Within PET-MAD-S 1.6 (machine-learned potential), CaMgS2 (calcium magnesium sulfide) (Imma) is found to have a volume of 20.4 Å³ per atom.
Within PBEsol, intermetallic Ru2Ni2Cu (C2/m) ((100) plane strained biaxially by -0.8%) is found to have a volume of 11.8 Å³ per atom.
Within LDA, MgSbF5 (P21/c) ((010) plane strained biaxially by +1.6%) is found to have a volume of 13.3 Å³ per atom.
Within PBE, Ga3Al3P5As (Pmm2) is found to have a volume of 21.3 Å³ per atom.
Within CHGNet 0.3.0 (machine-learned potential), Fe6SnAs (iron tin arsenide) (P-6m2) ((0001) plane strained biaxially by -3%) is found to have a volume of 12.6 Å³ per atom.
InTe (I4/mcm) (+3% biaxial strain in the (001) plane) was studied in r2SCAN, where its volume equals 34.9 Å³ per atom. In experiments on unstrained InTe (Fm-3m), the volume is 29.22 Å³/atom (diffraction).
Pb2HgSTe2 (P3m1) was studied in PBE, where its volume equals 40.6 Å³ per atom.
HTaS3 (R3m) (at 2 GPa) was studied in PBEsol, where its volume equals 21.2 Å³ per atom.